At the DD-PBE0 level, Al₃As₂Sb (I4̄m2) (+1.5% (110) biaxial strain) shows a calculated lowest direct band-gap energy E_dir of 1.516 eV.
At the GW (G₀W₀@r2SCAN) level, ordered In₀.₅Al₀.₅N (P3m1) (+0.5% (112̄0) biaxial strain) shows a calculated lowest direct band-gap energy E_dir of 2.083 eV. Measurements on In0.5Al0.5N (alloy, wurtzite, P63mc) find an optical gap of 2.56 eV (film, sputtered on sapphire, degenerate n-type 10^20-10^21 cm-3, Burstein-Moss shifted).
At the HSE06 hybrid DFT level, In2AlAs2Sb (I-4m2) (at 6 GPa) shows a calculated lowest direct band-gap energy E_dir of 1.248 eV.
According to HSE06 hybrid DFT, elpasolite Cs2KAlF6 (Fm-3m) has a calculated lowest direct band-gap energy E_dir of 9.145 eV.
At the DSH level, 2H-AgAlO₂ (sheared by +1.12% between the [112̄0] and [0001] axes) shows a calculated lowest direct band-gap energy E_dir of 4.607 eV.
According to B3LYP, Ga₂AlB₂As₅ (Cm) has a calculated lowest direct band-gap energy E_dir of 1.881 eV.
At the HSE06+D3(BJ) level, LiCuHfBr₆ (R3) (sheared by +2.25% between the [11̄00] and [0001] axes) shows a calculated lowest direct band-gap energy E_dir of 3.559 eV, a strain energy of 0.268 meV atom⁻¹ and a σ_shear of 0.147 GPa.
According to M05, 1T-HfS₂ (uniaxially strained by +3.6% along [11̄00]) has a calculated lowest direct band-gap energy E_dir of 3.520 eV.
At the r2SCANh+SOC level, Hg₃Zn₄Se₇ (I4̄m2) (in the unit cell of Hg₃Zn₄S₇) shows a calculated lowest direct band-gap energy E_dir of 1.337 eV.
According to HSE06 hybrid DFT, rhombohedral LaGaO₃ (biaxially strained by +3.6% in the (0001) plane, cell otherwise fixed) has a calculated lowest direct band-gap energy E_dir of 4.574 eV. In the lab, unstrained LaGaO3 (orthorhombic perovskite, Pnma) shows a band gap of 4.4 eV.
According to HSE06 hybrid DFT, VMnAl₂ (F4̄3m) (-3% [110] uniaxial strain, lateral dimensions fixed) has a calculated lowest direct band-gap energy E_dir of 0.676 eV, a strain energy of 9.672 meV atom⁻¹ and a uniaxial stress σ (positive in tension) of -8.947 GPa.
At the MS2 level, HgInCl (F4̄3m) shows a calculated lowest direct band-gap energy E_dir of 1.816 eV.
At the DFT-LDA level, NaBi₂TaO₆ (R3) (+3% (101̄0) biaxial strain) shows a calculated lowest direct band-gap energy E_dir of 3.097 eV.
According to r2SCAN+D3(BJ), SiCl₃ (R3̄) has a calculated lowest direct band-gap energy E_dir of 5.701 eV.
At the BLYP level, Cu₂ZnI₄ (I4̄2m) shows a calculated lowest direct band-gap energy E_dir of 1.343 eV. In experiments on Cu2ZnI4 (I-42m), the band gap is 3.1 eV (film, optical absorption).
At the vdW-DF2 level, KSrSb (F4̄3m) shows a calculated lowest direct band-gap energy E_dir of 1.346 eV.